DFT results

Crystal; Space group; System; Functional; Remark; Result; experiment
Ti3V2S2Se8; P3m1; -; GGA-PBE; doubtful: it includes the strain energy of another functional's geometry; energy of formation -1.0 eV/atom; -
Mg4ZnCdO6; Pm; -1% biaxial strain in the (001) plane; GGA-PBEsol; -; "energy relative to the unstrained cell 2.122 meV/atom; mean in-plane stress, positive in tension -3.469 GPa"; -
lead metagermanate; #8; -1% uniaxial strain along [100]; LDA; doubtful: the gap is so narrow that the bands may be crossed or inverted; theoretical smallest direct gap 0.620 eV; -
gallium monotelluride; -; 2D sheet, on the lattice of GaSe; HSE; -; ionization energy 4.7 eV; -
L12 Co3Ta; -; -; GGA-PBE; -; "density 12.38 g/cm³; mean distance to the nearest neighbour 2.570 Å; lattice constant a 3.634 Å; mean distance from the Ta site to its 12 nearest neighbours 2.570 Å"; density 12.25 g/cm³ (α, Cu3Au type, X-ray density, metastable phase, X-ray diffraction), a = 3.67 Å (diffraction)
ordered GeS0.2Te0.8; #139; at 1 GPa; GGA-PBE; -; "lattice constant a 4.164 Å; lattice constant c 29.33 Å; density 5.915 g/cm³; mean distance to the nearest neighbour 2.840 Å; shortest distance from S to its first shell of neighbours 2.659 Å; longest distance from S to its first shell of neighbours 2.944 Å"; -
MgZn3Te4; Cm; -; PBE+D3; -; theoretical band gap 1.2 eV; MgZn3Te4 (alloy, F-43m): band gap 2.4 eV (UV-vis-NIR transmittance)
ZrMgLi2O4; #119; +1.6% uniaxial strain along [001]; PET-MAD-S 1.6 (machine-learned potential); -; lowest optical phonon at the zone centre (negative if imaginary) -110.3 cm⁻¹; -
Sn2Ge3Si3; P3m1; at 2 GPa; GGA-PBEsol; -; volume 24 Å³/atom; -
PdTiSi2; #26; +0.5% biaxial strain in the (100) plane; RPBE; -; density of states within about 0.2 eV of the Fermi level 0.421 states/eV per atom; -
NaTiNBr; R3m; +3% biaxial strain in the (0001) plane; optB86b-vdW; doubtful; "density of states within about 0.2 eV of the Fermi level 0.341 states/eV per atom; spin polarisation near the Fermi level 93.58 %"; -
TaWGe; P3m1; -; PET-OMAD-S (machine-learned potential); -; bulk modulus 164 GPa; -